Q: What does DFT (PBEsol) give for Al2NP (P3m1)?
A: The bulk elastic modulus is 117 GPa.

Task: estimate the PET-OMat-S (machine-learned potential) result for Ir2GeSi (P21/m).
Answer: bulk elastic modulus 190 GPa

Q: What does SevenNet-0 (machine-learned potential) give for LiTaO3 (Cmcm)?
A: The bulk elastic modulus is 65 GPa.
As measured, LiTaO3 (trigonal, R3c) has a bulk modulus of 126.36 GPa (298 K, adiabatic, Hill average of single-crystal elastic constants).

Q: What does DFT (PBEsol) give for rock-salt TiC?
A: The bulk elastic modulus is 267 GPa.
Measurements on TiC (Fm-3m) find a bulk modulus of 240.1 GPa.

Task: estimate the MACE-MPA-0 (machine-learned potential) result for Co6PdGaN2 (P4/mmm).
Answer: bulk elastic modulus 222 GPa

Task: estimate the EAM (force field) result for PdFe (P-6m2).
Answer: bulk elastic modulus 160 GPa

Q: What does DFT (PBEsol) give for B2NP (P3m1)?
A: The bulk elastic modulus is 224 GPa.

Task: estimate the SevenNet-l3i5 (machine-learned potential) result for MgZnF4 (Cmmm).
Answer: bulk elastic modulus 94 GPa

Task: estimate the SevenNet-l3i5 (machine-learned potential) result for Hg7S6Se (R3m).
Answer: bulk elastic modulus 48 GPa

Q: What does PET-OMAD-S (machine-learned potential) give for Hg4BeSeTe4 (R3m)?
A: The bulk elastic modulus is 45 GPa.

Q: What does SevenNet-l3i5 (machine-learned potential) give for Cd3ZnF8 (Cmmm)?
A: The bulk elastic modulus is 82 GPa.

Q: What does DFT (PBE) give for NbSi (Cmmm)?
A: The bulk elastic modulus is 166 GPa.

Task: estimate the SevenNet-0 (machine-learned potential) result for Ta5NbN6 (P-6).
Answer: bulk elastic modulus 299 GPa

Task: estimate the DFT (PBE) result for GePb2 (I-4m2).
Answer: bulk elastic modulus 31 GPa

Q: What does PET-MAD-S 1.6 (machine-learned potential) give for stannite Cu2ZnGeS4 (I-42m) (fixed Cu2ZnSnS4 cell)?
A: The bulk elastic modulus is 57 GPa.

Task: estimate the rigid-ion Morse (force field) result for Ba2SrZr3O9 (Cmmm).
Answer: bulk elastic modulus 181 GPa

Task: estimate the MACE-MPA-0 (machine-learned potential) result for NbRuMo (P3m1).
Answer: bulk elastic modulus 264 GPa

Q: What does DFT (PBE) give for Ti4C3N (Pm-3m)?
A: The bulk elastic modulus is 258 GPa.

Q: What does DFT (LDA) give for rhombohedral MoS2?
A: The bulk elastic modulus is 67 GPa.
Experiment gives it a bulk modulus of 49 GPa (3-layer polytype, powder, 300 K, synchrotron X-ray diffraction).

Task: estimate the DFT (PBEsol) result for hexagonal Na3Sb (P63/mmc).
Answer: bulk elastic modulus 20 GPa

Q: What does Stillinger-Weber (force field) give for Cd2HgS2Se (Imm2)?
A: The bulk elastic modulus is 59 GPa.

Task: estimate the PBE+D3(BJ) result for HfTiSSe3 (P3m1) (fixed HfZrSSe3 cell).
Answer: bulk elastic modulus 24 GPa

Task: estimate the DFT (LDA) result for MgZnO2 (R-3m).
Answer: bulk elastic modulus 187 GPa

Task: estimate the DFT (PBE) result for 2H-SiC (P63mc) (started as wurtzite).
Answer: bulk elastic modulus 214 GPa
Experimentally, SiC (β, F-43m) has a bulk modulus of 220 GPa.